Computed values

At the DFT (PBE) level, RuNiCu2 (Cm) (+2% biaxial strain in the (100) plane) shows a magnetic moment per atom of 0.2 μB/atom. According to MACE-MPA-0 (machine-learned potential), AuPd (No. 123) (on the lattice of AuCu) has a bulk modulus B0 of 252 GPa. At the PET-OMat-S (machine-learned potential) level, CoPtNi₂ (No. 160) shows a min. optical phonon freq. at Γ (imag. as negative) of 76.86 cm-1. According to DFT-LDA, ZnB₂CSi (No. 31) has an electronic DOS in a window of about ±0.2 eV centered on the Fermi energy of 0.115 states/eV per atom. According to PET-OMat-S (machine-learned potential), Pt₃Fe₃Co₂ (No. 115) has an enthalpy of formation of -0.1 eV atom⁻¹. According to DFT (PBEsol), gamma-titanium monohydride (No. 131) (-1.2% biaxial strain in the (001) plane) (remark: doubtful: the k-mesh, or the interpolation on it, may be too coarse) has an electronic DOS in a window of about ±0.2 eV centered on the Fermi energy of 0.583 states/eV per atom. According to DFT (PBEsol), Bi2CoAlO6 (R3) has an effective mass of electrons of 0.90 m_0. At the r2SCAN meta-GGA level, TiWN (No. 8) shows a volume of 12 Å3/atom. According to PET-OMat-S (machine-learned potential), cubic CsPbBr3 (Pm-3m) (-1.5% biaxial strain in the (111) plane) (remark: without LO-TO splitting) has a highest optical phonon frequency at Γ of 81 cm-1. At the r2SCAN meta-GGA level, NbSiC₂ (No. 156) shows a C33 of 399.2 GPa, a C44 of 44.78 GPa, a Poisson's ratio (Hill) of 0.320, a longitudinal sound speed in the polycrystalline material of 8.025 km/s, a transverse wave speed cT in a polycrystalline solid of 4.131 km/s and a Debye temperature from elastic constants of 597.5 K. According to DFT (PBEsol), Al₄NAs₃ (No. 38) has an electronic DOS in a window of about ±0.2 eV centered on the Fermi energy of 0.125 states/eV per atom. According to DFT (PBEsol), scandium tantalate (No. 65) has a bulk modulus B0 of 203 GPa. According to vdW-DF-cx, Ga3P2N (Cmc21) (+2.4% uniaxial strain along [001], other dimensions held) has a directional harmonic mean hole mass ⟨1/mh*⟩⁻¹ of 0.268 m_0, a strain energy of 6.457 meV/atom and a uniaxial tensile stress (negative in compression) of 4.904 GPa. According to DFT (PBE), Co₄NiGe₁₀ (No. 139) has a volume of 16 Å3/atom. At the DFT (PBEsol) level, ordered Sn₀.₂Si₀.₈C (No. 156) shows an effective mass of electrons of 0.34 m_0. At the r2SCAN meta-GGA level, Ga₆NP₃Sb₂ (No. 156) shows a volume of 21 Å3/atom. According to r2SCAN meta-GGA, neodymium antimonide (No. 139) has a volume of 33 Å3/atom. As measured, NdSb (Fm-3m) has a volume of 31.54 Å³/atom (diffraction). At the DFT (PBEsol) level, SrPbS₃ (No. 160) shows a volume of 24 Å3/atom. At the rVV10 level, AlBAs2 (Amm2) (remark: doubtful) shows an effective mass of electrons of 0.20 m_0. According to DFT (PBEsol), nitratine (sodium nitrate) (+0.75% shear strain between [0001] and [11-20]) (remark: doubtful) has an effective mass of electrons of 2.35 m_0. According to SevenNet-l3i5 (machine-learned potential), hexagonal praseodymium sesquioxide (-1.5% uniaxial strain along [1-100]) has a volume of 16 Å3/atom. When unstrained Pr2O3 (P321) is measured, the volume is 15.40 Å³/atom (diffraction). According to r²SCAN+D3(BJ)-ATM+SOC, Li₂ZrTeO₆ (No. 146) (+0.8% biaxial strain in the (0001) plane) has an effective mass of electrons of 0.76 m_0. At the DFT (PBE) level, titanium orthosilicate (No. 216) (remark: without LO-TO splitting) shows a highest optical phonon frequency at Γ of 1045 cm-1. At the SevenNet-l3i5 (machine-learned potential) level, PdAu₆AgIn₂ (No. 156) shows an enthalpy of formation of -0.1 eV atom⁻¹.